formula & space group & system & functional & bulk modulus K [GPa] & expt. \\
\hline
In2GaAlAs4 & Pmm2 & - & PET-MAD-S 1.6+D3(BJ) (machine-learned potential) & 63 & - \\
NbAs (niobium arsenide) & I4$_{1}$md & on the lattice of NbP & PBEsol & 268 & NbAs (tetragonal, I41md): bulk modulus 180 GPa (high-pressure XRD) \\
cubic perovskite calcium manganite & - & at 2.5 GPa & PET-OMat-S (machine-learned potential) & 151 & CaMnO3 (orthorhombic perovskite, Pnma) at ambient pressure: bulk modulus 195 GPa (300 K, synchrotron powder XRD in diamond anvil cell) \\
rutile (titanium dioxide) & - & - & PBE & 207 & bulk modulus 213.6 GPa (rutile, single crystal, 298 K, isothermal, ultrasonic) \\
CoCu & R$\bar{3}$m & - & MACE-MPA-0 (machine-learned potential) & 175 & - \\
V$_{3}$CN$_{2}$ & C2/m & - & GFN1-xTB (tight binding) & 189 & - \\
RuNbO4 & Cmmm & - & SevenNet-0 (machine-learned potential) & 219 & - \\
LiBiTeO$_{6}$ & Imma & - & PET-MAD-S 1.6+D3(BJ) (machine-learned potential) & 88 & - \\
Al$_{3}$B$_{5}$N$_{4}$As$_{4}$ & Cm & - & PET-MAD-S 1.6 (machine-learned potential) & 74 & - \\
CdZnS2 & I-42d & - & PBE & 61 & - \\
blue gold (AuIn$_{2}$) & - & - & PET-OMat-S (machine-learned potential) & 49 & - \\
AgGaAsCl & I2$_{1}$2$_{1}$2$_{1}$ & - & PBE & 23 & - \\